Calculated properties

Al6As5Sb (space group P3m1), under biaxial strain of -0.5% in the (0001) plane by HSE06@PBE -> computed VBM–CBM gap 1.15 eV
AlAg (space group P-6m2), under biaxial strain of -2% in the (0001) plane by DFT-PBEsol -> volume 15.9 Å3/atom [measured: unstrained AlAg (R-3m): volume = 17.18 Å³/atom (diffraction)]